Computed values

crystal, space group, method, remark, volume per atom [Å3/atom], measured
Ni2GeS4, Fd-3m, r2SCAN+rVV10, -, 16, -
W2MoSe3STe2, Cm, HSE06+D3, -, 21, -
Hf4RhCu, P4/mmm, DFT-PBEsol, -, 18, -
Pt8Cu3AgGa4, Immm, DFT (r2SCAN), -, 14, -
Ca3Zn2Si4, C2/m, PET-OMat-S (machine-learned potential), -, 21, -
Ti4C2SnPb, P2/m, DFT (LDA), -, 15, -
ScAgTe2, P-3m1, DFT (r2SCAN), -, 27, -
K2NaGaH6, Fm-3m, SG4, -, 13, -
MgAg2TiS4, I-4, DFT-PBEsol, -, 22, -
YNiAl3, Pnma, DFT (r2SCAN), -, 17, -
V2MnNi3Ga2, Pn-3m, SevenNet-0 (machine-learned potential), -, 12, -
Mn2Pd6Ag, C2/m, DFT-PBEsol, not the ground state, 15, -
FeCd6, Cmcm, DFT (r2SCAN), -, 20, -
BaCaIrZn6, P3m1, DFT-PBEsol, -, 19, -
ScAlO3 perovskite, Pnma, r2SCAN+D3(BJ), -, 9, "volume = 9.30 Å³/atom (293 K, diffraction)"
tetragonal YNbO4, I41/a, SevenNet-l3i5 (machine-learned potential), -, 13, YNbO4 (C2/c): volume = 12.22 Å³/atom (diffraction)
ZnCdAc4O8, Cmmm, DFT-PBEsol, doubtful: it relaxed to a cell whose proportions differ from the given one's by over 8%, 15, -
HfGeO4, P4/nbm, MACE-MPA-0 (machine-learned potential), -, 10, HfGeO4 (I41/a): volume = 10.34 Å³/atom (diffraction)
SrMg2Au, Cmcm, DFT (r2SCAN), -, 26, -
RaSr2Cd6As6, P-31m, hybrid DFT (HSE06), -, 27, -
Ti2MoAl8Ni, P3m1, PET-OMat-S (machine-learned potential), -, 15, -
ordered Na0.5Li0.5CaInF6, P3, DFT (r2SCAN), -, 11, -
Nb4Cr4Sn, Imm2, DFT-PBEsol, -, 15, -
NaLiTe, Pnma, PET-MAD-S 1.6 (machine-learned potential), -, 24, volume = 25.07 Å³/atom (diffraction)
NbIr5Ga4, P4/mmm, SevenNet-l3i5 (machine-learned potential), -, 15, -
Mg3CrN4, C2/m, PET-OMat-S+D3(BJ) (machine-learned potential), -, 12, -
K2SrZn2Se4, C2/m, SevenNet-0+D3(BJ) (machine-learned potential), -, 27, -
LaRhNiP2, P4/nmm, DFT-PBEsol, -, 16, -
RbLiZnS2, I-4m2, MACE-MPA-0 (machine-learned potential), -, 23, -
La2GeBr2, C2/m, PBEsol+D3, -, 31, -
NbVS6, P-1, rev-vdW-DF2, -, 18, -
CoPt5, P-62m, DFT (r2SCAN), -, 15, -